Calculated properties

## RhZn2Ga [P63/mmc]
PBEsol results
E_form: -0.33 eV per atom

## WTi2O6 (tungsten titanium oxide) [C222], substitutional Sc on the W site (Sc_W), 1 in 4
HSE06 results
remark: doubtful: it includes the strain energy of another functional's geometry
energy of substitution: -6.96 eV

## Ga2SeS [P2/m], sheet, 1 layer
rVV10 results
energy of cleavage: 0.32 J m-2

## PtSSe, substitutional I on the Se site (I_Se) (site 3 of 4) in a sheet, 1 in 12
r2SCAN results
a-axis lattice constant: 3.623 Å
unit-cell parameter b: 12.55 Å
thickness between the outermost atoms: 3.322 Å
avg. dopant–NN distance (3 neighbors): 2.800 Å
change in the in-plane area per atom: 0.332 %

## InHgTlBr3Cl3 [P1]
PBEsol results
K_0: 15 GPa

## Y8P3S4 [C2/m], neutral Y vacancy (next to 2 P and 3 S), 30-atom cell
HSE06 results
density of states within about 0.4 eV of the Fermi energy: 0.288 states/eV per atom

## intermetallic SrLa4Pt4 [I4/m], (100) surface, 19.1 Å film
HSE06 results
density of states within about 0.2 eV of the Fermi energy: 0.528 states/eV per atom

## ordered Pd2In0.5Ga2.5 [Cm]
r2SCAN results
E_form: -0.53 eV per atom

## orthorhombic magnesium silicon nitride, substitutional As on the N site (As_N) (site 1 of 2), 1 in 16
DD-r2SCANH results
theoretical maximum gap around the Fermi energy: 5.127 eV
theoretical energy gap between occupied and unoccupied states: 5.127 eV
expt.: undoped MgSiN2 (wurtzite-type superstructure, orthorhombic, Pna21): band gap 5.6 eV (powder, X-ray absorption and emission spectroscopy)

## intermetallic Hf8Al [I4/mmm], (101) surface, 7.8 Å film
TASK results
E_vac − E_F: 3.11 eV

## HfTaB4 (hafnium tantalum boride) [P6/mmm], (11-20) surface, 6.2 Å film
rMS-RPBEl results
density of states within about 0.2 eV of the Fermi energy: 0.273 states/eV per atom

## Ca2BiS (calcium bismuth sulfide) [R-3m], (11-20) surface, 6.0 Å film
LDA results
remark: doubtful
density of states within about 0.2 eV of the Fermi energy: 0.471 states/eV per atom

## palladium silicide (Pd2Si) [P4/nmm], (100) surface, 3.7 Å film
r2SCAN results
E_vac − E_F: 4.68 eV
expt.: Pd2Si (P-62m): work function 5.1 eV (approximate mid-value of reported values)

## Au2CuAgS8 (gold copper silver sulfide) [P2]
LC-ωPBE results
photon energy at which the absorption coefficient reaches 10 μm⁻¹: 5.878 eV
spectral reflectance at 589 nm: 19.15 %
refractive index at a wavelength of 589 nm: 2.556
k (589 nm): 0.000
refractive index at a wavelength of 193 nm: 4.105
k (193 nm): 2.252

## Sr2CoReO6 (strontium cobalt rhenium oxide) [P2_1/c]
r2SCAN+rVV10 results
remark: not the ground state
largest local magnetic moment (spin contribution): 2.568 Bohr magnetons

## AuSbS2 [P-1], (001) surface, 11.9 Å film
HSE12 results
theoretical band-gap energy: 2.17 eV

## Al3InAs3Sb [Cm], (010) surface, 10.4 Å film
HSE06 results
ionization potential (IP): 5.56 eV

## Ta3Ge2 (tantalum germanide) [P4/mbm], (100) surface, 13.6 Å film
r2SCAN results
mean nearest-neighbour (NN) spacing: 2.607 Å
geometric slab thickness excluding atomic radii: 12.35 Å
minimum atomic pair distance r_min: 2.564 Å

## Ga2Se2Te [I4_1md]
GW (G0W0@r2SCAN) results
theoretical maximum gap around the Fermi energy: 2.961 eV
theoretical energy gap between occupied and unoccupied states: 2.961 eV

## YAlN2 (yttrium aluminum nitride) [Pna2_1], substitutional Ga on the Y site (Ga_Y), 1 in 8
PBEsol results
energy of substitution: 2.31 eV

## Pt4SSe4Te3 [Pm], 2D sheet, 2 layers
HISS results
theoretical band-gap energy: 0.00 eV

## intermetallic Y8Ni4AlGa3 [I4/mmm]
PBEsol results
average volume per atom: 20.4 Å^3/atom

## CdGa2SnO6 (cadmium gallium tin oxide) [C2/c]
PBEsol results
theoretical maximum gap around the Fermi energy: 1.558 eV
theoretical energy gap between occupied and unoccupied states: 1.558 eV

## Rb2H2Te [C2/c], (010) surface, 8.9 Å film
LDA results
electron affinity: 1.70 eV

## intermetallic Ni6AgBi [P4/mmm]
r2SCAN results
remark: doubtful
magnetic moment per atom: 0.29 Bohr magnetons per atom

## ordered WS1.5Se0.5 [Imm2], neutral interstitial O atom (O_i), 24-atom cell, from the pure elements
r2SCAN+rVV10 results
defect formation energy: -0.14 eV

## chalcopyrite zinc germanium arsenide
PBEsol+D3(BJ) results
theoretical energy gap between occupied and unoccupied states: 0.168 eV

## CoI3 (cobalt iodide) [R-3], 2D sheet, 2 layers
r2SCAN results
harmonic mean of the directional hole effective masses: 0.676 m_e

## intermetallic CaIn2Ir4Sn4, (001)-oriented slab, about 14 Å thick (on the ordered crystal's own axes), with Si for the outermost Sn
HSE12 results
theoretical band-gap energy: 0.00 eV

## C54 titanium disilicide, substitutional Fe on the Ti site (Fe_Ti), 1 in 12
GAM results
density of states within about 0.4 eV of the Fermi energy: 0.345 states/eV per atom

## TiPt6Sn [P4/mmm], Al substituting for Sn, 1 in 4
HSE06 results
remark: doubtful: it includes the strain energy of another functional's geometry
energy of substitution: -1.32 eV

## boron subphosphide (B6P) [R-3m]
HSE06@PBE results
theoretical band-gap energy: 3.25 eV
expt.: band gap 3.35 eV